nickelboussingaultite ((NH4)2Ni(SO4)2·6H2O): theory against experiment

### Density
| source | value | notes |
|---|---|---|
| r²SCAN+U+rVV10 | 2.01 g/cm³ | calculated |
| measured | 1920 kg/m³, or 1.92 g/cm³ | 293 K |
| measured | 1.93 g/cm³ | - |

### Volume
| source | value | notes |
|---|---|---|
| r²SCAN+U+rVV10 | 8.35 Å³/atom | calculated |
| measured | 8.77 Å³/atom | diffraction |
| measured | 8.78 Å³/atom | 298 K, diffraction |